First-principles data

| Formula | Space group | Case | Method | Result | experimental value |
|---|---|---|---|---|---|
| SiGe | Pmmn, #59 | - | DFT (r2SCAN) | unit-cell parameter a 3.907 Å; cell length b 6.460 Å; c-axis lattice parameter 6.772 Å | - |
| RhTaZr₂ | P4/mmm, #123 | tungsten at the tantalum position (W_Ta), 1 out of 8 | DFT (r2SCAN) | unit-cell parameter a 3.299 Å; c-axis lattice parameter 6.929 Å; mean dopant–neighbour distance over the 14 closest atoms 3.124 Å; relative change in volume per atom -0.446 % | - |
| GaIn₇P₈ | Fmm2, #42 | - | DFT (r2SCAN) | unit-cell parameter a 8.276 Å; cell length b 16.55 Å; c-axis lattice parameter 11.68 Å | - |
| Al7P5As2 | R3m | - | DFT (r2SCAN) | unit-cell parameter a 3.915 Å; c-axis lattice parameter 67.09 Å | - |
| AlGaZnS₄ | I4̄, #82 | bismuth at the zinc position (Bi_Zn), 1 out of 5 | DFT (r2SCAN) | unit-cell parameter a 5.478 Å; c-axis lattice parameter 10.21 Å; mean dopant–neighbour distance over the 4 closest atoms 2.756 Å; relative change in volume per atom 4.806 % | - |
| In5Ga3Se8 | P3m1 | - | r²SCAN+D3(BJ) | unit-cell parameter a 3.917 Å; c-axis lattice parameter 33.24 Å | - |
| alpha2-trititanium aluminide | - | magnesium at the titanium position (Mg_Ti), 1 out of 18 | DFT (r2SCAN) | unit-cell parameter a 5.769 Å; c-axis lattice parameter 4.646 Å; mean dopant–neighbour distance over the 12 closest atoms 2.900 Å; relative change in volume per atom 0.858 % | - |
| beta-AuTi₃ | Pm3̄n, #223 | lead at the titanium position (Pb_Ti), 1 out of 24 | DFT (r2SCAN) | unit-cell parameter a 5.114 Å; mean dopant–neighbour distance over the 14 closest atoms 3.033 Å; relative change in volume per atom 1.798 % | - |
| Mo₅B₂P | Fmmm, #69 | sulfur at the phosphorus position (S_P), 1 out of 4 | DFT (r2SCAN) | unit-cell parameter a 8.414 Å; cell length b 8.416 Å; c-axis lattice parameter 11.17 Å; mean dopant–neighbour distance over the 10 closest atoms 2.595 Å; relative change in volume per atom -0.003 % | - |
| manganese sulfide | I4̄m2, #119 | - | DFT-PBEsol | unit-cell parameter a 3.835 Å; c-axis lattice parameter 5.223 Å | - |
| tantalum dihydride | Fm3̄m, #225 | - | DFT (r2SCAN) | unit-cell parameter a 4.511 Å; ρ 13.24 g cm⁻³; average nearest-neighbor distance ⟨d_NN⟩ 1.953 Å; minimum nearest-neighbour distance 1.953 Å | - |
| ScVO3 | Pnma | - | DFT (r2SCAN) | unit-cell parameter a 5.458 Å; cell length b 7.401 Å; c-axis lattice parameter 5.040 Å; ρ 4.694 g cm⁻³; average nearest-neighbor distance ⟨d_NN⟩ 1.984 Å; V–neighbour distance averaged over the 6 closest atoms 1.998 Å | a = 5.401, b = 7.501, c = 5.071 Å (295 K, on the paper's own axes) |
| corundum-type indium oxide | R3̄c, #167 | hydrogen at the oxygen position (H_O), 1 out of 24 | DFT (r2SCAN) | unit-cell parameter a 5.535 Å; c-axis lattice parameter 14.59 Å; mean dopant–neighbour distance over the 4 closest atoms 2.327 Å; relative change in volume per atom 0.976 % | - |
| In₃Pt₂ | P3̄m1, #164 | hafnium at the indium position (Hf_In) (11-fold site), 5.56% Hf-doped | DFT (r2SCAN) | unit-cell parameter a 4.571 Å; c-axis lattice parameter 5.582 Å; mean dopant–neighbour distance over the 11 closest atoms 2.998 Å; relative change in volume per atom 0.406 % | - |
| V₄SbSe₈ | I4̄m2, #119 | - | DFT-PBEsol | unit-cell parameter a 7.225 Å; c-axis lattice parameter 10.22 Å | - |
| double perovskite strontium aluminum niobate | - | ruthenium at the niobium position (Ru_Nb), 1 out of 4 | DFT (r2SCAN) | unit-cell parameter a 7.769 Å; mean dopant–neighbour distance over the 6 closest atoms 1.953 Å; relative change in volume per atom -0.778 % | - |
| V₃Ag₂S₆Se | P6̄2m, #189 | - | DFT (r2SCAN) | unit-cell parameter a 5.518 Å; c-axis lattice parameter 7.846 Å; ρ 5.136 g cm⁻³; average nearest-neighbor distance ⟨d_NN⟩ 2.373 Å; minimum nearest-neighbour distance 2.336 Å | - |
| NiRh₃ | Pm3̄m, #221 | platinum at the nickel position (Pt_Ni), 1 out of 8 | DFT (r2SCAN) | unit-cell parameter a 3.759 Å; mean dopant–neighbour distance over the 12 closest atoms 2.692 Å; relative change in volume per atom 1.128 % | - |
| InSb₂S₄F | - | 2D slab | hybrid DFT (HSE06) | unit-cell parameter a 3.837 Å; cell length b 16.72 Å; thickness excluding van der Waals radii 4.963 Å | - |
| potassium hydrosulfide | Cmcm, #63 | - | hybrid DFT (HSE06) | unit-cell parameter a 4.740 Å; cell length b 7.034 Å; c-axis lattice parameter 8.382 Å | - |
| IrBa | P6₃/mmc, #194 | - | DFT (r2SCAN) | unit-cell parameter a 5.370 Å; c-axis lattice parameter 4.844 Å; ρ 9.047 g cm⁻³; average nearest-neighbor distance ⟨d_NN⟩ 2.875 Å; minimum nearest-neighbour distance 2.422 Å | - |
| rock salt tin telluride | - | bismuth at the tellurium position (Bi_Te), 1 out of 16 | DFT (r2SCAN) | unit-cell parameter a 6.355 Å; mean dopant–neighbour distance over the 6 closest atoms 3.137 Å; relative change in volume per atom -0.733 % | - |
| In₄AuPd₃Ba₂ | C222, #21 | strontium at the barium position (Sr_Ba), 1 out of 6 | DFT-PBEsol | unit-cell parameter a 6.818 Å; cell length b 6.788 Å; c-axis lattice parameter 10.46 Å; mean dopant–neighbour distance over the 18 closest atoms 3.608 Å; relative change in volume per atom -0.829 % | - |
| AlZr₄As | P4/mcc, #124 | - | DFT (r2SCAN) | unit-cell parameter a 6.659 Å; c-axis lattice parameter 5.499 Å; ρ 6.357 g cm⁻³; average nearest-neighbor distance ⟨d_NN⟩ 2.811 Å; minimum nearest-neighbour distance 2.749 Å | - |